Simulation summary

Compound & Symmetry & System & Theory & Remark & Result & experimental value \\
\hline
GeMnZr & I4/mmm, #139 & +2.25% uniaxial strain parallel to [001] & PBEsol+DMFT & - & maximum long-time d-shell magnetic moment in the paramagnetic phase 2.201 Bohr magnetons; instantaneous d-shell moment (maximum over sites) 2.805 Bohr magnetons & - \\
manganese thiogallate (MnGa2S4) & P-3m1, #164 & - & DFT-LDA & not the ground state; doubtful: it includes the strain energy of another functional's geometry & heat of formation -0.73 eV per atom & - \\
HfPtS8Sn2 & P3m1, #156 & biaxially strained by +3.6% in the (0001) plane, cell otherwise fixed & r²SCAN+rVV10 & - & mean NN distance 2.552 Å; minimum first-shell coordination distance d_min of Sn 2.598 Å; longest Sn bond length in the first coordination shell 2.599 Å & - \\
2H-CuO2Sc & P63/mmc, #194 & +0.75% uniaxial strain parallel to [0001] & r2SCAN meta-GGA & - & ΔE vs. the undeformed cell 0.677 meV/atom; uniaxial tensile stress (negative in compression) 2.408 GPa & - \\
AsO8Sc2V & I-4, #82 & - & r2SCAN meta-GGA & - & calculated electronic band gap 2.87 eV & - \\
C14H14Cl2N2OCd & P-1, #2 & - & rVV10 & - & mean atomic volume 10.9 Å3/atom & volume 11.64 Å³/atom (293 K, diffraction) \\
Fe2SbZr & P63/mmc, #194 & - & r²SCAN+rVV10 & not the ground state & heat of formation -0.16 eV per atom & - \\
KNi2Te2 & I4/mmm, #139 & - & r2SCAN meta-GGA & - & DOS within ~0.2 eV of EF 0.966 states/eV per atom & - \\
AsAuP2Ti4 & P-6m2, #187 & - & MACE-MPA-0 (machine-learned potential) & - & modulus of rigidity (Hill average) 49.77 GPa; Hill-averaged Young's modulus 129.2 GPa; second-order elastic constant C11 145.2 GPa; second-order elastic constant C12 66.67 GPa; second-order elastic constant C13 93.49 GPa; second-order elastic constant C33 185.9 GPa & - \\
BaKP & F-43m, #216 & - & DFT-LDA & doubtful & ⟨ε∞⟩ 6.391; long-wavelength refractive index n∞ averaged over polarisation directions 2.528 & - \\
AlGaSb5Tl3 & Imm2, #44 & cell parameters taken from In3GaAlSb5 & r2SCAN meta-GGA & - & mean NN distance 2.738 Å; ⟨dNN⟩ (Tl site, 4-fold coordination) 2.836 Å & - \\
KCNS & Pbcm & +1% uniaxial strain along [100] & DFT (PBEsol) & - & frequency of the lowest Γ-point optical mode (negative values denote imaginary frequencies) 63.40 cm-1; ⟨ε∞⟩ 2.950; long-wavelength refractive index n∞ averaged over polarisation directions 1.718 & unstrained KCNS (Pbcm): refractive index 1.66 (at 589 nm) \\
Mo4Cu3 & Fmmm & - & PET-OMAD-S (machine-learned potential) & - & mean atomic volume 13.7 Å3/atom & - \\
Cs3Ag2Cl3IBr & I-4m2 & - & r²SCAN+D4 & doubtful: it includes the strain energy of another functional's geometry & heat of formation -1.52 eV per atom & - \\
SSeY & Cm, #8 & - & SCAN+rVV10 & doubtful: it includes the strain energy of another functional's geometry & heat of formation -1.92 eV per atom & - \\
As2PdY & P4/nmm, #129 & - & HISS & - & calculated electronic band gap 0.00 eV & - \\
Pt2Sn2Y & I4/mmm, #139 & - & HSE06 hybrid DFT & - & DOS within ~0.2 eV of EF 0.378 states/eV per atom & - \\
rutile VO2 & P42/mnm & +1.5% uniaxial strain along [110], other dimensions held & r2SCAN meta-GGA & - & mean NN distance 1.917 Å; minimum first-shell coordination distance d_min of O 1.911 Å; longest O bond length in the first coordination shell 1.965 Å & - \\
Ga2Mg3O6 & R3m, #160 & - & MACE-MPA-0 (machine-learned potential) & - & heat of formation -2.39 eV per atom & - \\
Y4Ag3Zn & P4/mmm & +1% biaxial strain in the (001) plane & DFT (PBEsol) & - & DOS within ~0.2 eV of EF 0.727 states/eV per atom; ΔE vs. the undeformed cell 0.974 meV/atom; average in-plane stress (tensile positive) 0.907 GPa & - \\
trifluoroiodomethane (CIF3) & Cmc21, #36 & biaxially strained by +1.5% in the (010) plane, cell otherwise fixed & HSEsol & - & calculated minimum direct band gap 4.741 eV & - \\
V2PdAsS4 & P312 & - & DFT (PBEsol) & - & mean atomic volume 15.8 Å3/atom & - \\
C10H24N2NiO6 & C2, #5 & external pressure of 1 GPa & r²SCAN+rVV10 & - & calculated electronic band gap 3.21 eV & - \\
PtSSe & P63mc, #186 & cell parameters taken from HfSSe & HSE06 hybrid DFT & - & conduction-band effective mass 0.34 m_0 & - \\
BaMgTe2 & P4/mmm, #123 & - & r2SCAN meta-GGA & - & modulus of rigidity (Hill average) 19.92 GPa; Hill-averaged Young's modulus 50.33 GPa; second-order elastic constant C11 61.64 GPa; second-order elastic constant C12 30.87 GPa; second-order elastic constant C13 13.76 GPa & - \\
AuNi4Ti & F-43m, #216 & - & EAM (force field) & - & modulus of rigidity (Hill average) 59.58 GPa; Hill-averaged Young's modulus 157.8 GPa; second-order elastic constant C11 214.2 GPa; second-order elastic constant C12 117.8 GPa; second-order elastic constant C44 68.62 GPa; VRH Poisson's ratio 0.325 & - \\
ordered Mg0.2Hg0.8S & P3m1, #156 & P3m1 ordered phase, 10% dissimilar pairs & DFT (PBEsol) & - & mean atomic volume 24.9 Å3/atom & - \\
CP2Si & P2/m, #10 & - & r2SCAN meta-GGA & doubtful & energy difference ΔE with respect to the Pmn21 ordered configuration 29.66 meV/atom & - \\
In7As5Sb2 & R3m & - & PET-OMAD-S+D3(BJ) (machine-learned potential) & - & modulus of rigidity (Hill average) 22.65 GPa; Hill-averaged Young's modulus 59.72 GPa; second-order elastic constant C11 88.71 GPa; second-order elastic constant C12 38.84 GPa; second-order elastic constant C13 34.93 GPa; second-order elastic constant C33 98.99 GPa & - \\
Ca2S3Zn & P-3m1, #164 & - & DD-PBE0 & - & calculated electronic band gap 3.54 eV & - \\
AuInNi2 & P4/mmm, #123 & - & DFT (PBEsol) & without LO-TO splitting & ω_max(Γ) 227 cm-1 & - \\
Co6Si4Ti & P-6m2, #187 & - & DFT (PBEsol) & - & DOS within ~0.4 eV of EF 0.754 states/eV per atom & - \\